Calculated properties

## Li5AgCu4 (Cmmm), -2.25% uniaxial strain along [100]
r2SCAN results
lattice constant a: 3.654 Å
lattice constant b: 19.80 Å
lattice constant c: 3.757 Å
density: 4.849 g/cm³
mean distance to the nearest neighbour: 2.558 Å
shortest distance from Cu to its first shell of neighbours: 2.466 Å

## MgIn2GeN4 (I-42m)
HSE06 results
lattice constant a: 4.831 Å
lattice constant c: 9.264 Å
density: 5.878 g/cm³
mean distance to the nearest neighbour: 1.972 Å
shortest distance from Ge to its first shell of neighbours: 1.875 Å
longest distance from Ge to its first shell of neighbours: 1.875 Å

## PtAu3 (Pmmm)
r2SCAN results
lattice constant a: 2.930 Å
lattice constant b: 3.944 Å
lattice constant c: 5.852 Å
density: 19.30 g/cm³
mean distance to the nearest neighbour: 2.852 Å

## GeSi2 (I-4m2), -3% biaxial strain in the (001) plane
r2SCAN results
lattice constant a: 3.779 Å
lattice constant c: 16.86 Å
density: 3.552 g/cm³
mean distance to the nearest neighbour: 2.349 Å
shortest distance from Ge to its first shell of neighbours: 2.363 Å
longest distance from Ge to its first shell of neighbours: 2.367 Å

## Ti3Ag (Pm-3n)
r2SCAN results
lattice constant a: 5.115 Å
density: 6.239 g/cm³
mean distance to the nearest neighbour: 2.633 Å
shortest distance from Ti to its first shell of neighbours: 2.558 Å
longest distance from Ti to its first shell of neighbours: 3.132 Å

## Ba4SbBiO (I4mm)
r2SCAN results
lattice constant a: 5.268 Å
lattice constant c: 18.86 Å
density: 5.686 g/cm³
mean distance to the nearest neighbour: 3.035 Å

## Mg2CdTe3 (Cc)
r2SCAN results
lattice constant a: 7.954 Å
lattice constant b: 13.77 Å
lattice constant c: 7.961 Å
density: 4.394 g/cm³
mean distance to the nearest neighbour: 2.804 Å
β of the conventional cell: 109.5 °

## chalcopyrite ZnSiP2 (I-42d)
r2SCAN results
lattice constant a: 5.373 Å
lattice constant c: 10.46 Å
density: 3.420 g/cm³
mean distance to the nearest neighbour: 2.280 Å
shortest distance from Zn to its first shell of neighbours: 2.361 Å
longest distance from Zn to its first shell of neighbours: 2.361 Å
measured: a = 5.4, c = 10.44 Å, density = 3.39 g/cm³ (X-ray)